{"formula": "D022 tantalum trialuminide", "xc": "MACE-MPA-0 (machine-learned potential)", "bulk modulus [GPa]": 161}
{"formula": "rock-salt tin(II) selenide", "xc": "GGA-PBE", "bulk modulus [GPa]": 49, "experimental value": "SnSe (Pnma): bulk modulus 31 GPa (isothermal)"}
{"formula": "rhombohedral Pb6SnTe7", "sg": "R-3", "xc": "GGA-PBE", "bulk modulus [GPa]": 39}
{"formula": "Hg2MgS2Se", "sg": "I-4m2", "xc": "GGA-PBEsol", "bulk modulus [GPa]": 56}
{"formula": "TiZr2NbSi8", "sg": "Pmm2", "xc": "MACE-MPA-0 (machine-learned potential)", "bulk modulus [GPa]": 144}
{"formula": "Hf3NbSe8", "sg": "C2/m", "xc": "PET-MAD-S 1.6 (machine-learned potential)", "bulk modulus [GPa]": 55}
{"formula": "orthorhombic In4P2AsSb", "sg": "Amm2", "xc": "r²SCAN", "bulk modulus [GPa]": 57}
{"formula": "rhombohedral Ga5PAs3Sb", "sg": "R3m", "xc": "SevenNet-l3i5 (machine-learned potential)", "bulk modulus [GPa]": 60}
{"formula": "IrAgCuAl9", "sg": "P4mm", "xc": "MACE-MPA-0 (machine-learned potential)", "bulk modulus [GPa]": 104}
{"formula": "tetragonal Tl6Sb5Bi", "sg": "P-4m2", "xc": "GGA-PBE", "bulk modulus [GPa]": 29}
{"formula": "trigonal CrMoN2", "sg": "P-3m1", "xc": "GGA-PBE", "remark": "doubtful", "bulk modulus [GPa]": 347}
{"formula": "WSe3", "sg": "P6/mmm", "xc": "GGA-PBE", "bulk modulus [GPa]": 57}